| crystal | symmetry | case | method | remark | result | experiment |
|---|---|---|---|---|---|---|
| HfSiS | No. 129 | - | PBEsol | - | room-temperature resistivity 15.8 μΩ-cm | resistivity 33 μΩ cm (PbFCl-type tetragonal, single crystal, in the basal plane, 300 K, electrical transport) |
| BaMg2P2 | No. 164 | - | HSE06 | - | calculated min. direct gap 2.50 eV | - |
| rhombohedral KIO3 | R3m | - | r²SCAN | - | ε(0) 9.3 | KIO3 (P1): static permittivity 16.85 (298 K, at 2 MHz) |
| Lu2N | R-3m | - | r²SCAN | the magnetic order is undecided | maximum atomic magnetic moment μ_max 0.34 μB; saturation magnetization 0.00 T; magnitude of the spin polarization at the Fermi level 0.0 %; E(lowest non-FM order) − E(FM) -3.3 meV per magnetic atom | - |
| K2PtCl6-type Rb2TeCl6 | - | gap: HSE06 | the Bethe-Salpeter equation (on r2SCAN's bands) | - | E_b^BSE (lowest singlet exciton) 0.769 eV; splitting between the lowest singlet and the lowest bright exciton 0.000 meV; energy difference ΔE between the first non-dark singlet state and the lowest singlet state 0.000 meV; total oscillator strength per unit volume of the lowest-energy bright exciton 1.56 per nm³; oscillator strength f of the lowest-energy bright exciton, maximized over light polarization 1.6 per nm³; exciton singlet–triplet splitting 1046.3 meV | - |
| Ca3AsBr3 | No. 221 | - | the Bethe-Salpeter equation (on r2SCAN's bands) | - | E_b^BSE (lowest singlet exciton) 0.218 eV; splitting between the lowest singlet and the lowest bright exciton 7 meV; energy difference ΔE between the first non-dark singlet state and the lowest singlet state 7 meV; total oscillator strength per unit volume of the lowest-energy bright exciton 0.83 per nm³; oscillator strength f of the lowest-energy bright exciton, maximized over light polarization 0.8 per nm³ | - |
| WMoSe4 | No. 187 | - | HSE06 | - | calculated min. direct gap 1.69 eV | WMoSe4 (alloy, P63/mmc): smallest direct gap 1.56 eV (optical absorption at room temperature) |
| PbTaS2 | No. 194 | - | r²SCAN | - | enthalpy of formation -1.01 eV atom⁻¹ | - |
| Ba2GeTe4 | P21/m | - | HSE06 | - | calculated VBM–CBM gap 1.20 eV | - |
| K2MgPd2 | No. 129 | - | r2SCAN, for the best-conducting or the mean polarisation | - | energy of the lowest-lying plasmon mode for the most conducting or the mean polarization 4.58 eV | - |
| RbVB2O6 | Pna21 | - | r²SCAN | - | total magnetic moment per atom 0.00 Bohr magnetons per atom | - |
| La2I | No. 164 | - | PBEsol | the magnetic order is undecided | total magnetic moment per atom 0.17 Bohr magnetons per atom | - |
| Cs2SiSb2 | No. 72 | - | r2SCAN+rVV10 | - | V/N 42.1 Å^3/atom | - |
| YAgCd | P-62m | (11-21) surface, another cut | PBEsol | - | E_surf 1.13 J m⁻² | - |
| Sb2Se2S | R-3m | - | rev-vdW-DF2 | - | D_calc 5.51 g cm⁻³; formation energy ΔE_cp relative to the most competing phases -2 meV/atom | - |
| Ga3AsS3 | Pc | - | r²SCAN | - | largest principal effective mass of holes 14.33 m0; VB1–VB2 splitting at the VBM 0.21 eV; minimum CB to CB+1 separation ΔE_min around the CBM 0.16 eV; smallest separation ΔE_min to the next band for near-edge hole states 0.12 eV; heavier-carrier mean m* 1.29 m0 | - |
| ErTl3 | No. 221 | - | PBEsol | - | PBEsol orientation-averaged coefficient of linear thermal expansion α at 300 K in the full quasiharmonic approximation 24.9 ppm/K; proportion of the expansion from γ > 0 modes offset by γ < 0 modes at 300 K in PBEsol 0.0 % | - |
| TiO(SO4) | No. 19 | - | HSE06 | - | calculated VBM–CBM gap 4.32 eV | - |
| Be(N3)Cl | P2/c | - | r²SCAN | - | electronic part of the relative permittivity (ε_el) 2.82; min. optical phonon freq. (Γ point) 37 cm-1; wavenumber of the highest vibrational mode at the Brillouin zone center with TO–LO splitting 2446 cm-1; total width Δω of the hyperbolic spectral ranges 426 cm-1; lowest IR-active phonon frequency 227 cm-1 | - |
| Hg2AuSbF6 | No. 162 | - | r2SCAN+rVV10 | - | D_calc 9.03 g cm⁻³; formation energy ΔE_cp relative to the most competing phases 42 meV/atom; cohesive energy 3.14 eV atom⁻¹; density of states at the Fermi level 0.07 per eV per atom | - |
| Tc2RuP4 | No. 12 | - | r²SCAN | - | V/N 14.1 Å^3/atom | - |
| LiMg2IO6 | No. 146 | - | HSE06 | - | calculated VBM–CBM gap 4.83 eV | - |
| RbCu2RhBr6 | No. 162 | - | r2SCAN, of the electrons alone | - | birefringence magnitude 1.349; n 2.679 | - |
| Cs2AgInCl6 double perovskite | No. 225 | - | HSE06 | - | enthalpy of formation -1.53 eV atom⁻¹ | - |
| SnBr2 | No. 62 | - | r2SCAN+rVV10 | - | D_calc 5.00 g cm⁻³; formation energy ΔE_cp relative to the most competing phases 7 meV/atom; cohesive energy 2.97 eV atom⁻¹ | density 4.92 g/cm³, cohesive energy 193 kcal/mol (298 K) |
| YTeCl | No. 59 | - | r2SCAN+D4 | - | total magnetic moment per atom 0.00 Bohr magnetons per atom | - |
| SrTl3 | Fm-3m | wavelength: 532, thickness: 10 | PBEsol | - | yellowness (b*) 1; metric chroma (C*) 2; flat-surface solar absorptance 29 %; daylight transmittance at a film thickness of 10 nm 18 %; hyperbolic window width ΔE 0.00 eV; difference in reflectivity between polarization directions at a wavelength of 532 nm 0 points | - |
| Li2MnSn | No. 216 | - | r²SCAN | - | enthalpy of formation -0.32 eV atom⁻¹ | - |
| CsLaSnSe4 | No. 4 | - | r2SCAN+rVV10 | - | V/N 33.9 Å^3/atom | - |
| wolframite-type MgMoO4 | - | - | HSE06 | - | enthalpy of formation -2.28 eV atom⁻¹ | MgMoO4 (C2/m): formation enthalpy -341.2 kcal/mol (298 K, EMF) |
| ScTc3C | No. 221 | wavelength: 450, thickness: 10 | PBEsol, for the best-conducting or the mean polarisation | - | energy of the lowest-lying plasmon mode for the most conducting or the mean polarization 11.77 eV | - |
| BaPbO2 | No. 15 | - | r²SCAN | - | largest principal effective mass of holes 3.63 m0; VB1–VB2 splitting at the VBM 0.58 eV; minimum CB to CB+1 separation ΔE_min around the CBM 1.15 eV; smallest separation ΔE_min to the next band for near-edge hole states 0.35 eV; energy separation between the CBM and the opposite-spin conduction band edge 0.00 eV; magnitude of the exchange splitting of the valence band edge 0.00 eV | - |